DFT results

| Crystal | Space group | Case | Functional | Remark | Result | experiment |
|---|---|---|---|---|---|---|
| hexagonal SbTaS2Se2 | P-6m2, No. 187 | +0.5% uniaxial strain along [11-20] | PBE+D3(BJ) | - | theoretical band gap 0.00 eV | - |
| tetragonal Ni2NbHf | P4/mmm, No. 123 | at 6 GPa | PBE | - | theoretical band gap 0.00 eV | - |
| CuAu-ordered Ga2PAs | P-4m2 | - | AM05 | - | volume 21.4 Å³/atom | - |
| trigonal GaTlS2 | P3m1, No. 156 | - | r2SCAN+D3(BJ) | - | density 5.832 g/cm³; mean distance to the nearest neighbour 2.465 Å; lattice constant a 3.747 Å; mean distance from the Tl site to its 4 nearest neighbours 2.575 Å | GaTlS2 (C2/c): density 5.72 g/cm³ (single crystal, 293 K) |
| TiHf2NbSi4 | Pmmm | - | PBE | - | density of states within about 0.2 eV of the Fermi level 0.516 states/eV per atom | - |
| rhombohedral Co8Nb2TaTi | R3m, No. 160 | - | r2SCAN | - | volume 12.2 Å³/atom | - |
| tetragonal CuO | P42/mmc, No. 131 | at 6 GPa | RPBE | - | volume 11.2 Å³/atom | CuO (C2/c) at ambient pressure: volume 9.85 Å³/atom (diffraction) |
| CaSc2ZrO6 | P21/c | - | PBEsol | - | hole mass (harmonic mean over directions) 1.143 m_e | - |
| tetragonal CsNaTe | P4/nmm, No. 129 | - | PBEsol | - | theoretical band gap 1.16 eV | - |
| cubic FeTi3Mg2C | Fd-3m, No. 227 | - | PBE | - | lattice constant a 11.85 Å | - |
| monoclinic AlRbPBr | Cc, No. 9 | on the lattice of RbFePBr | PBEsol | - | mean distance to the nearest neighbour 2.572 Å; mean distance from the Al site to its 2 nearest neighbours 2.230 Å | - |
| trigonal Mo3NbSe4Te4 | P3m1, No. 156 | - | PBE+D3(BJ) | - | formation energy -0.50 eV/atom | - |
| monoclinic Pt3ZrSi3Ge | Pm, No. 6 | - | PBEsol | - | volume 15.8 Å³/atom | - |
| monoclinic ordered Sn0.5Ge0.5Si2N4 | Pm, No. 6 | - | SevenNet-l3i5+D3(BJ) (machine-learned potential) | - | shear modulus (Hill average) 75.46 GPa; Young's modulus (Hill average) 196.9 GPa; Poisson's ratio (Hill average) 0.305; Vickers hardness (empirical estimate) 11.39 GPa; longitudinal speed of sound in a polycrystal 7.992 km/s; transverse speed of sound in a polycrystal 4.234 km/s | - |
| rhombohedral ZnBaC2O6 | R-3m, No. 166 | - | PBEsol | - | lowest optical phonon at the zone centre (negative if imaginary) -109.6 cm⁻¹; mean electronic relative permittivity 3.138; long-wavelength refractive index (mean over directions) 1.772; birefringence (extraordinary less ordinary index) -0.233 | - |
| tetragonal NbAlSr2O6 | P4/mmm, No. 123 | -3% biaxial strain in the (100) plane | r2SCAN | - | volume 11.5 Å³/atom | - |
| orthorhombic ordered Cd0.5Mg0.5S0.75Te0.25 | Pmmm, No. 47 | at 2 GPa | AM05 | - | density of states within about 0.2 eV of the Fermi level 0.080 states/eV per atom | - |
| Sr2Pt5Cd5 | P-6m2 | - | PBEsol | - | density of states within about 0.4 eV of the Fermi level 0.412 states/eV per atom | - |
| trigonal ordered Mg0.5Hg0.5Se | P3m1, No. 156 | - | PET-OMat-S (machine-learned potential) | - | elastic constant C44 13.40 GPa | - |
| Hf2GeO6 | Immm | - | PBE0 | - | theoretical band gap 3.01 eV | - |
| NaGe2N3 | Cmc21 | -2.25% uniaxial strain along [010], other dimensions held | PBE | - | lowest optical phonon at the zone centre (negative if imaginary) 144.6 cm⁻¹; mean electronic relative permittivity 5.089; long-wavelength refractive index (mean over directions) 2.256 | - |
| hexagonal WTa2CN2 | P-6m2, No. 187 | - | PBEsol | - | volume 10.6 Å³/atom | - |
| GaAlAs2 | Cm | - | PBEsol | doubtful: it relaxed to a cell whose proportions differ from the given one's by over 8% | volume 22.8 Å³/atom | - |
| wurtzite HgTe | - | +1.2% biaxial strain in the (11-20) plane | Stillinger-Weber (force field) | - | energy relative to the unstrained cell 1.867 meV/atom; mean in-plane stress, positive in tension 0.735 GPa | - |